Calculated properties

GGA-PBEsol run on Pd₆Ge₂Si (space group P6̄2m) finished: computed energy gap = 0.00 eV
HSE run on kesterite Cu2ZnGeS4 (space group I-4) finished: computed energy gap = 1.92 eV [observed: band gap = 2.25 eV (single crystal, spectroscopic ellipsometry at room temperature)]
HSE12 run on GaMnAu₄ (space group Cmmm) finished: computed energy gap = 0.00 eV
M06-2X run on silver thioarsenate (Ag₃AsS₄) (space group Pmn2₁) finished: computed energy gap = 4.43 eV
optB88-vdW run on Pb₅H₁₀N₂Te₂ (space group C2/c), at 6 GPa finished: computed energy gap = 0.97 eV
PBEsol0 run on Ga₄TeSeS₂ (space group P1) finished: computed energy gap = 2.47 eV
HSE run on CuAg3Cd2Ge2S2Te6 (space group P1), at 8 GPa finished: computed energy gap = 1.28 eV
HISS run on C₄H₅N₃Se₅ (space group P1̄) finished: computed energy gap = 1.74 eV
GGA-PBEsol run on Co₂PdPt₂Mn (space group P4mm) finished: computed energy gap = 0.00 eV
HSE run on ZnRu₄Ti₃ (space group R3̄m) finished: computed energy gap = 0.00 eV
HSE06+D3(BJ) run on SbPOCl₈ (space group Pnma), at 1 GPa finished: computed energy gap = 3.37 eV
SCAN+rVV10 run on Sn₃Cd₂O₈ (space group C2/m) finished: computed energy gap = 1.69 eV
HSE06+D3(BJ) run on Zr₂SnSe₃Te₂S (space group Cm) finished: computed energy gap = 0.00 eV
HSE run on VRh (space group P4/mmm), at 3 GPa finished: computed energy gap = 0.00 eV
HISS run on Ag₆Au₂Mn (space group P1̄), +2% uniaxial strain along [100], other dimensions held finished: computed energy gap = 0.00 eV
vdW-DF-cx run on TaBiSr₂O₆ (space group Fm3̄m) finished: computed energy gap = 2.23 eV
LDA run on Ru₃Cr (space group Pm3̄m), +0.8% uniaxial strain along [001] finished: computed energy gap = 0.00 eV
TM run on Cu₄Au₃Si (space group P4/mmm), at 9 GPa finished: computed energy gap = 0.00 eV
PBEsol+DMFT run on PtFeBaP₂ (space group F222) finished: computed energy gap = 0.00 eV
r2SCAN+SOC run on Cu₄U₂Sb₅ (space group I4/mmm) finished: computed energy gap = 0.00 eV
PBEsol+DMFT run on MnV₂S₄Se₂ (space group P3m1) finished: computed energy gap = 0.00 eV
r²SCAN run on Mo2ZnC (space group R3m) finished: computed energy gap = 0.00 eV
HSE run on In₂Sr₆O (space group Fm3̄m), +1% uniaxial strain along [111], other dimensions held finished: computed energy gap = 0.00 eV
HSE run on Mo₃S₄ (space group R3̄), -2.25% uniaxial strain along [1-100] finished: computed energy gap = 0.00 eV [observed: unstrained Mo3S4 (Mo6PbS8 type, R-3): band gap = 0 eV (a metal, no gap)]